Hf3S5Te [P31m], neutral Te-on-S antisite (site 1 of 2), 27-atom cell
functional: HSE06+D3(BJ)
calculated maximum bandgap in the neighbourhood of the Fermi energy: 1.101 eV
calculated energy gap between occupied and unoccupied states: 1.101 eV

BaNb2O6 [C2/m]
functional: r2SCAN+D3(BJ)
calculated maximum bandgap in the neighbourhood of the Fermi energy: 3.939 eV
calculated energy gap between occupied and unoccupied states: 3.939 eV
expt.: BaNb2O6 (C2221): band gap 3.77 eV (powder, diffuse reflectance)

In7GaSe6S2 [P3m1]
functional: DD-r2SCANH
calculated maximum bandgap in the neighbourhood of the Fermi energy: 1.556 eV
calculated energy gap between occupied and unoccupied states: 1.556 eV

wolframite-type MgMoO4 [P2/c], Mn substituting for Mo (Mn_Mo), sublattice concentration 1/4
functional: PBEsol
remark: doubtful
calculated maximum bandgap in the neighbourhood of the Fermi energy: 0.669 eV
expt.: undoped MgMoO4 (C2/m): band gap 4.97 eV (single crystal, optical absorption edge)

Mg3ZnO4 [Imm2]
functional: HSE06
calculated maximum bandgap in the neighbourhood of the Fermi energy: 4.221 eV
calculated energy gap between occupied and unoccupied states: 4.221 eV

InNiO3 [R3c], Sn substituting for Ni (Sn_Ni), sublattice concentration 1/8
functional: HISS
calculated maximum bandgap in the neighbourhood of the Fermi energy: 0.846 eV
calculated energy gap between occupied and unoccupied states: 0.745 eV
maximum site-projected spin moment: 1.647 μB

Li3Tl2Br5 [C2/m], neutral Br monovacancy (V_Br) (site 3 of 3), 30 atoms/cell
functional: r2SCAN+rVV10
calculated maximum bandgap in the neighbourhood of the Fermi energy: 2.375 eV
calculated energy gap between occupied and unoccupied states: 0.397 eV

CaTi2O4-type MgAl2O4, As substituting for Mg (As_Mg), sublattice concentration 1/6
functional: PBEsol
calculated maximum bandgap in the neighbourhood of the Fermi energy: 2.906 eV
calculated energy gap between occupied and unoccupied states: 0.579 eV

Bi2Sb4S2Te7 [P3m1]
functional: HSE06+D3(BJ)
calculated maximum bandgap in the neighbourhood of the Fermi energy: 0.427 eV
calculated energy gap between occupied and unoccupied states: 0.427 eV

Li2Ba2SbBi [P-6m2], Ni substituting for Li (Ni_Li) (next to 3 Bi), sublattice concentration 1/8
functional: HSE06
remark: doubtful
calculated maximum bandgap in the neighbourhood of the Fermi energy: 0.614 eV

ZnV2O4 [R3m]
functional: HSE06
remark: doubtful
calculated maximum bandgap in the neighbourhood of the Fermi energy: 2.186 eV

Pb4SnSeTe4 [R-3m]
functional: DSH
calculated maximum bandgap in the neighbourhood of the Fermi energy: 0.703 eV
calculated energy gap between occupied and unoccupied states: 0.703 eV